DFT results

| compound | space group | case | experimental value | functional | remark | result |
|---|---|---|---|---|---|---|
| Ti4VIr3 | I4/mmm | - | - | PET-OMat-S (machine-learned potential) | - | K0 200 GPa |
| cubic Zn-Pt compound ZnPt | Pm-3m | - | - | DFT-PBEsol | doubtful: the cell is unstable against strain in DFT | elastic modulus C11 144.7 GPa; elastic modulus C12 232.3 GPa; elastic modulus C44 100.1 GPa |
| tetragonal Sr2Cr3As2O2 | I-4m2 | - | Sr2Cr3As2O2 (I4/mmm): ordered moment 3.34 μB (for Cr, neutron powder diffraction) | PBEsol+SOC | - | density of states within about 0.2 eV of the Fermi energy 0.452 states/eV per atom; largest local magnetic moment (spin contribution) 3.147 Bohr magnetons; highest atom-resolved orbital moment mL in absolute value 0.040 Bohr magnetons |
| CoBi2O6 | P-31m | +2.4% uniaxial strain along [0001], other dimensions held | - | DFT-PBEsol | - | energy relative to the unstrained structure 1.028 meV atom⁻¹ |
| monoclinic ordered Sn0.25Si0.25Ge0.5 | C2/m | - | - | hybrid DFT (HSE06) | - | computed minimum direct band gap 0.601 eV |
| cubic CoPSe | P213 | - | CoPSe (pyrite-type derivative, Pa-3): density 6.29 g/cm³ (298 K, high-pressure modification, X-ray density) | DFT (r2SCAN) | - | unit-cell edge length a 5.583 Å; density 6.446 g/cm3; average nearest-neighbor distance ⟨dNN⟩ 2.281 Å; mean bond length at the Se site for 4-fold coordination 2.363 Å |
| Au2AlGaS4 | I-4 | on the lattice of Ag2AlGaS4 | - | AM05 | - | computed Eg 0.3 eV |
| rhombohedral rubidium gold bromide Rb2AuBr | R-3m | - | - | DFT (r2SCAN) | - | heat of formation -1.2 eV per atom |
| AuPO4 | I-4 | - | - | optB88-vdW | doubtful | hole effective mass (harmonic mean over directions) 2.813 m0 |
| K2Sn2TeSe5 | P1 | - | - | DFT (r2SCAN) | - | static dielectric constant κ 12 |
| Zr3S5Te | P3m1 | -1.5% uniaxial strain along [11-20] | - | r2SCAN+D3(BJ) | without LO-TO splitting | top zone-centre optical mode 347 cm^-1 |
| CrB-type TiB | - | - | TiB (Pnma): volume 10.67 Å³/atom (diffraction) | DFT (r2SCAN) | - | average volume per atom 11 A^3/atom |
| tetragonal Ta-Ti compound Ta3Ti5 | P4/mmm | - | - | PET-MAD-S 1.6 (machine-learned potential) | - | elastic modulus C11 101.1 GPa; elastic modulus C12 144.6 GPa; elastic modulus C13 94.79 GPa; elastic modulus C33 146.3 GPa; elastic modulus C44 36.01 GPa |
| hexagonal Au-Ag compound Au5Ag | P-62m | strained +1.5% in shear between [0001] and [11-20] | - | PET-OMAD-S (machine-learned potential) | - | lowest optical-branch frequency at the BZ center (negative for an imaginary mode) 47.71 cm^-1 |
| orthorhombic Sc3Se2S | Cmcm | - | - | DFT-PBEsol | - | density of states within about 0.4 eV of the Fermi energy 0.655 states/eV per atom; Hill shear modulus 55.95 GPa; VRH Young's modulus 140.4 GPa; highest zone-center phonon frequency of the computed cell 294.1 cm^-1; energy of mixing ΔE_mix (reference states: ScS and ScSe, both in space group P63/mmc) 9.371 meV atom⁻¹; ν_VRH 0.255 |
| BaSrCuO2Se | I4/mmm | +1.5% biaxial strain in the (001) plane | - | HSEsol | - | average volume per atom 19 A^3/atom |
| orthorhombic Au-In compound Au3In | Pmm2 | at the lattice parameters of Au3Ag | - | DFT (r2SCAN) | - | density of states within about 0.2 eV of the Fermi energy 0.319 states/eV per atom; mean Fermi velocity ⟨vF⟩ 10.06 10⁵ m/s; intraband plasma frequency ωp (isotropic average) 7.886 eV; orientation-averaged ρλ product 9.438 10⁻¹⁶ Ω m² |
| hexagonal zirconium sulfide ZrS2 | P63mc | +1% uniaxial strain parallel to [11-20] | unstrained ZrS2 (P-3m1): highest zone-centre phonon 335 cm⁻¹ (Raman at room temperature) | PET-OMat-S+D3(BJ) (machine-learned potential) | without LO-TO splitting | top zone-centre optical mode 345 cm^-1 |
| tetragonal Ru-Pt compound Ru2Pt | I4/mmm | - | - | hybrid DFT (HSE06) | doubtful: it includes the strain energy of another functional's geometry | heat of formation 0.0 eV per atom |
| hexagonal RbSrCO3F | P-6m2 | +1% biaxial strain parallel to (10-10) | unstrained RbSrCO3F (P-6m2): volume 16.65 Å³/atom (293 K, diffraction) | PET-OMAD-S (machine-learned potential) | - | average volume per atom 17 A^3/atom |
| Cr2AlB | P63/mmc | +0.8% uniaxial strain along [11-20] | - | optB86b-vdW | - | computed Eg 0.0 eV |
| orthorhombic Nb-Pd compound Nb5Pd | Cmmm | - | - | DFT-PBEsol | - | K0 193 GPa |
| tetragonal Al4SnSiSe2 | I-4 | - | - | DFT (r2SCAN) | - | average volume per atom 25 A^3/atom |
| orthorhombic Si2Ge3C | Imm2 | strained +2.25% in shear between [010] and [100] | - | DFT (r2SCAN) | - | density of states within about 0.2 eV of the Fermi energy 0.025 states/eV per atom; energy relative to the unstrained structure 1.625 meV atom⁻¹; shear stress 1.293 GPa |